YSc$_2$In$_2$N$_5$ in R3m, rhombohedral by PET-MAD-S 1.6 (machine-learned potential) → c$_{44}$ 89.72 GPa
NbW2 in Fmmm, +2.4% biaxial strain in the (001) plane, other dimensions held by PBE → computed energy band gap 0.0 eV
FePt$_3$ in P4/mmm, tetragonal, pressure: 4.5 GPa by r2SCAN → N(E) within ~0.4 eV of E$_F$ 0.694 states/eV per atom, maximum site-projected spin moment 3.512 Bohr magnetons; vs lab value: FePt3 (Cu3Au type, Pm-3m) at ambient pressure: ordered moment 3.3 μB (for Fe, atomically ordered, neutron diffraction)
LiRhAl$_2$ in Fm-3m, cubic, biaxial ε$_∥$ = -1%, (001) plane by PET-OMat-S (machine-learned potential) → V/N 14 Å^3/atom; vs lab value: unstrained LiRhAl2 (Fm-3m): volume 13.35 Å³/atom (diffraction)
ordered PbSe$_{0.25}$Te$_{0.75}$ in R-3m, rhombohedral, +1.5% strain applied along the [11-20] axis by GFN1-xTB (tight binding) → V/N 29 Å^3/atom
Ni2Ge in P63/mmc, at 1.5 GPa by MACE-MPA-0 (machine-learned potential) → V/N 12 Å^3/atom
La$_2$NP in R-3m, rhombohedral, biaxial ε$_∥$ = -0.5%, (0001) plane by PBE → cell length a 3.965 Å, cell parameter along the c axis 20.00 Å, mass per unit volume 5.905 g/cm³, mean NN distance 2.778 Å, minimum distance from N to its nearest neighbors 2.721 Å, largest N–ligand distance in the first coordination shell 2.721 Å
tin telluride in R-3m, rhombohedral by PBE+D3(BJ) → E$_{form}$ -0.2 eV/atom; vs lab value: SnTe (cubic, Fm-3m): formation enthalpy -61.1 kJ/mol